Calculated properties

We ran DD-RSH-CAM on InAl2As3 in P1 and found that its calculated maximum gap around the Fermi energy is 1.701 eV and its calculated E_LUMO − E_HOMO is 1.701 eV.

When Al substituting for Cu (site 1 of 2) in kesterite Cu2ZnSnSe4 in I-4 (1 in 8) is calculated with hybrid DFT (HSE06), the calculated maximum gap around the Fermi energy is 0.466 eV and the calculated E_LUMO − E_HOMO is 0.000 eV. In the lab, undoped Cu2ZnSnSe4 (tetragonal (kesterite or stannite), I-4) shows a band gap of 0.95 eV (300 K, spectroscopic ellipsometry).

When a (001) slab of Au₅Ag₆Cu in Immm, orthorhombic (film 6.0 angstroms in thickness) is calculated with DFT (r2SCAN), the workfunction is 4.57 eV.

We ran DFT (r2SCAN) on the (100) surface of YbNi2P2 in I4/mmm (11.5 Å film) and found that its surface energy γ is 1.56 J m-2.